crystal, symmetry, functional, result, experimental value
CsVF₅, "C2/c, No. 15", HSE06, calculated Eg (direct) 3.34 eV, -
RhTeAt, "C2/m, No. 12", HSE06, calculated Eg (direct) 0.79 eV; calculated E_gap with SO coupling 0.00 eV, -
carlfriesite (CaTe₃O₈), -, GW (G0W0@r2SCAN), calculated Eg (direct) 4.37 eV; quasiparticle renormalization factor Z at the VBM 0.78; quasiparticle weight at the conduction band minimum 0.81; calculated E_gap with SO coupling 4.25 eV; calculated SOC-corrected minimum direct gap 4.33 eV, -
FrNiAsO₄, "R3̄, No. 148", HSE06, calculated Eg (direct) 4.44 eV; calculated E_gap with SO coupling 4.44 eV, -
BiMnF₅, "C2/c, No. 15", r2SCAN+U, calculated Eg (direct) 3.23 eV; calculated E_gap with SO coupling 2.66 eV, -
C₁₀H₁₂Co₂N₂O₁₀, "P2₁/c, No. 14", HSE06, calculated Eg (direct) 3.50 eV, -
Na₄OsH₆, "R3̄c, No. 167", HSE06, calculated Eg (direct) 3.36 eV; calculated E_gap with SO coupling 2.99 eV; calculated SOC-corrected minimum direct gap 2.99 eV, -
barium gallate (BaGa₂O₄), "Cc, No. 9", HSE06, calculated Eg (direct) 4.70 eV; calculated E_gap with SO coupling 4.67 eV, -
HgI₃, "C2, No. 5", HSE06, calculated Eg (direct) 2.49 eV; calculated E_gap with SO coupling 2.15 eV; calculated SOC-corrected minimum direct gap 2.18 eV, -
Sb₂SiTe₄, "R3̄m, No. 166", HSE06, calculated Eg (direct) 0.44 eV; calculated E_gap with SO coupling 0.09 eV; calculated SOC-corrected minimum direct gap 0.09 eV, -
alpha-tin monoselenide, -, HSE06, calculated Eg (direct) 1.30 eV; calculated E_gap with SO coupling 1.01 eV; calculated SOC-corrected minimum direct gap 1.28 eV, "smallest direct gap 1.07 eV (orthorhombic (GeS-type, Pnma), single crystal, 20 K, photoreflectance), band gap 0.9 eV (Pnma, indirect)"
AsOF, "P2₁/c, No. 14", r2SCAN+rVV10, calculated Eg (direct) 4.53 eV, -
Pb₄GeTe₅, "I4, No. 79", HSE06, calculated Eg (direct) 1.21 eV; calculated E_gap with SO coupling 0.40 eV; calculated SOC-corrected minimum direct gap 0.40 eV, -
C8H24Ge4MnN2S10, I-4, HSE06, calculated Eg (direct) 3.46 eV, -
potassium hydrogen selenite (KHSeO₃), "P1̄, No. 2", GW (G0W0@r2SCAN), calculated Eg (direct) 7.56 eV; quasiparticle renormalization factor Z at the VBM 0.80; quasiparticle weight at the conduction band minimum 0.83; calculated E_gap with SO coupling 7.35 eV; calculated SOC-corrected minimum direct gap 7.55 eV, -
yttrium oxysulphide (Y₂O₂S), "P6₃/mmc, No. 194", HSE06, calculated Eg (direct) 4.12 eV; calculated E_gap with SO coupling 3.94 eV, Y2O2S (P-3m1): band gap 4.8 eV
ReC₂O₂I₂, "R3̄, No. 148", HSE06, calculated Eg (direct) 1.83 eV, -
Tl(NO₃)₃·3H₂O, "R3̄, No. 148", HSE06, calculated Eg (direct) 4.16 eV; calculated E_gap with SO coupling 4.17 eV; calculated SOC-corrected minimum direct gap 4.17 eV, -
Rb4Sn3Cl10, I4/mmm, r2SCAN+rVV10, calculated Eg (direct) 1.15 eV; calculated E_gap with SO coupling 0.91 eV, -
C₈H₁₀Cl₂O₄Pb₂, "P2₁/c, No. 14", HSE06, calculated Eg (direct) 4.94 eV; calculated E_gap with SO coupling 4.34 eV; calculated SOC-corrected minimum direct gap 4.34 eV, -
Rb₂Pb₃O₆, "C2/m, No. 12", HSE06, calculated Eg (direct) 2.26 eV; calculated E_gap with SO coupling 1.98 eV; calculated SOC-corrected minimum direct gap 2.27 eV, -
AgTiO(AsO₄), "C2/c, No. 15", HSE06, calculated Eg (direct) 3.08 eV; calculated E_gap with SO coupling 3.03 eV, -
CaSnSe₂, "R3̄m, No. 166", HSE06, calculated Eg (direct) 1.44 eV; calculated E_gap with SO coupling 1.38 eV; calculated SOC-corrected minimum direct gap 1.38 eV, -
RbLaCuO₃, "C2/m, No. 12", HSE06, calculated Eg (direct) 3.39 eV, -